Simulation summary

| Formula | Space group | System | Method | Remark | Result | expt. |
|---|---|---|---|---|---|---|
| ScAlN2 | R-3m | - | PET-OMAD-S (machine-learned potential) | - | average lattice thermal conductivity at 300 K 24.14 W/mK; in-plane (⊥ c) lattice thermal conductivity at 300 K 24.64 W/mK; c-axis lattice thermal conductivity at 300 K 23.15 W/mK; orientation-averaged phonon thermal conductivity at 300 K for isotopically pure material 24.15 W/mK | - |
| rock-salt calcium telluride | - | at 4 gigapascals | PET-MAD-S 1.6 (machine-learned potential) | - | average lattice thermal conductivity at 300 K 16.37 W/mK; orientation-averaged phonon thermal conductivity at 300 K for isotopically pure material 17.34 W/mK | - |
| beryllium telluride | F-43m | - | PET-OMAD-S (machine-learned potential) | - | average lattice thermal conductivity at 300 K 88.39 W/mK; orientation-averaged phonon thermal conductivity at 300 K for isotopically pure material 168.9 W/mK | - |
| wurtzite silicon carbide | - | -1.2% axial strain in the [0001] direction | PET-MAD-S 1.6 (machine-learned potential) | - | average lattice thermal conductivity at 300 K 501.8 W/mK; in-plane (⊥ c) lattice thermal conductivity at 300 K 529.2 W/mK; c-axis lattice thermal conductivity at 300 K 446.9 W/mK; orientation-averaged phonon thermal conductivity at 300 K for isotopically pure material 552.6 W/mK | SiC (6H, P63mc): thermal conductivity = 4.9 W/(cm K) (single crystal, in the basal plane, 300 K, n-type, N impurity 1e17 per cm3, longitudinal heat flow); unstrained SiC (4H, P63mc): thermal conductivity = 345 W/(m K) (single crystal, along c, 300 K, semi-insulating); unstrained SiC (hexagonal (4H/6H)): thermal conductivity = 500 W/(m K) |
| zinc-blende aluminum arsenide | - | - | GGA-PBEsol | - | average lattice thermal conductivity at 300 K 73.16 W/mK; orientation-averaged phonon thermal conductivity at 300 K for isotopically pure material 73.16 W/mK | thermal conductivity = 84 W/(m K) (bulk, approximate value) |
| cubic calcium fluoride | - | biaxially strained by +3% in the (001) plane | PET-OMat-S (machine-learned potential) | - | average lattice thermal conductivity at 300 K 3.656 W/mK; in-plane (⊥ c) lattice thermal conductivity at 300 K 3.584 W/mK; c-axis lattice thermal conductivity at 300 K 3.799 W/mK; orientation-averaged phonon thermal conductivity at 300 K for isotopically pure material 3.661 W/mK | unstrained CaF2 (Fm-3m): thermal conductivity = 9.7 W/(m K) (Kodak Irtran 3), thermal conductivity = 9.7 W/(m K); unstrained CaF2 (fluorite, Fm-3m): thermal conductivity = 9.71 W/(m K) |
| spinel magnesium orthosilicate | - | +2.4% axial strain in the [001] direction | PET-OMAD-S (machine-learned potential) | - | average lattice thermal conductivity at 300 K 25.70 W/mK; in-plane (⊥ c) lattice thermal conductivity at 300 K 27.44 W/mK; c-axis lattice thermal conductivity at 300 K 22.24 W/mK; orientation-averaged phonon thermal conductivity at 300 K for isotopically pure material 26.36 W/mK | unstrained Mg2SiO4 (forsterite, Pnma): thermal conductivity = 3 W/(m K) (ceramic, approximate typical value), thermal conductivity = 3.3 W/(m K) (ceramic) |
| NaNbS2 | P63/mmc | - | PET-OMat-S+D3(BJ) (machine-learned potential) | - | average lattice thermal conductivity at 300 K 14.14 W/mK; in-plane (⊥ c) lattice thermal conductivity at 300 K 18.01 W/mK; c-axis lattice thermal conductivity at 300 K 6.393 W/mK; orientation-averaged phonon thermal conductivity at 300 K for isotopically pure material 14.21 W/mK | - |
| In2AlN3 | P-3m1 | - | PET-OMAD-S+D3(BJ) (machine-learned potential) | - | average lattice thermal conductivity at 300 K 9.613 W/mK; in-plane (⊥ c) lattice thermal conductivity at 300 K 9.526 W/mK; c-axis lattice thermal conductivity at 300 K 9.787 W/mK; orientation-averaged phonon thermal conductivity at 300 K for isotopically pure material 9.621 W/mK | - |
| niningerite (magnesium sulfide) | - | at 5 gigapascals | GGA-PBEsol | - | average lattice thermal conductivity at 300 K 30.10 W/mK; orientation-averaged phonon thermal conductivity at 300 K for isotopically pure material 32.01 W/mK | - |
| diamond (carbon) | - | biaxially strained by +1% in the (001) plane | PET-OMAD-S+D3(BJ) (machine-learned potential) | - | average lattice thermal conductivity at 300 K 1948 W/mK; in-plane (⊥ c) lattice thermal conductivity at 300 K 1960 W/mK; c-axis lattice thermal conductivity at 300 K 1925 W/mK; orientation-averaged phonon thermal conductivity at 300 K for isotopically pure material 2620 W/mK | unstrained C (Fd-3m): thermal conductivity = 2400 W/(m K) (single crystal, 295 K); unstrained C (diamond, Fd-3m): thermal conductivity = 2000 W/(m K) (type I), thermal conductivity = 19.5 W/(cm K) (300 K) |
| 4H-zinc sulfide | - | P63mc symmetry prior to optimization | GGA-PBEsol | doubtful | average lattice thermal conductivity at 300 K 34.26 W/mK; orientation-averaged phonon thermal conductivity at 300 K for isotopically pure material 38.81 W/mK | ZnS (phase not stated): thermal conductivity = 0.26 W/(cm K), or 26 W/(m K) (300 K) |
| hexagonal diamond silicon | P63/mmc | +0.8% axial strain in the [11-20] direction | PET-OMAD-S (machine-learned potential) | - | average lattice thermal conductivity at 300 K 91.04 W/mK; in-plane (⊥ c) lattice thermal conductivity at 300 K 93.94 W/mK; c-axis lattice thermal conductivity at 300 K 85.24 W/mK; orientation-averaged phonon thermal conductivity at 300 K for isotopically pure material 95.24 W/mK | unstrained Si (Fd-3m): thermal conductivity = 156 W/(m K) (300 K, bulk); unstrained Si (diamond cubic, Fd-3m): thermal conductivity = 150 W/(m K) (300 K); unstrained Si (fcc, Fd-3m): thermal conductivity = 148 W/(m K) (298 K) |
| 2H delafossite copper indium oxide | - | - | PET-OMat-S (machine-learned potential) | - | average lattice thermal conductivity at 300 K 17.26 W/mK; in-plane (⊥ c) lattice thermal conductivity at 300 K 13.41 W/mK; c-axis lattice thermal conductivity at 300 K 24.96 W/mK; orientation-averaged phonon thermal conductivity at 300 K for isotopically pure material 17.56 W/mK | - |
| GaAl2P2As | P3m1 | biaxially strained by +3% in the (0001) plane | PET-MAD-S 1.6 (machine-learned potential) | - | average lattice thermal conductivity at 300 K 34.31 W/mK; in-plane (⊥ c) lattice thermal conductivity at 300 K 38.14 W/mK; c-axis lattice thermal conductivity at 300 K 26.66 W/mK; orientation-averaged phonon thermal conductivity at 300 K for isotopically pure material 34.80 W/mK | - |
| boron suboxide | R-3m | biaxially strained by -1% in the (0001) plane | PET-OMAD-S (machine-learned potential) | - | average lattice thermal conductivity at 300 K 211.5 W/mK; in-plane (⊥ c) lattice thermal conductivity at 300 K 226.1 W/mK; c-axis lattice thermal conductivity at 300 K 182.3 W/mK; orientation-averaged phonon thermal conductivity at 300 K for isotopically pure material 246.6 W/mK | - |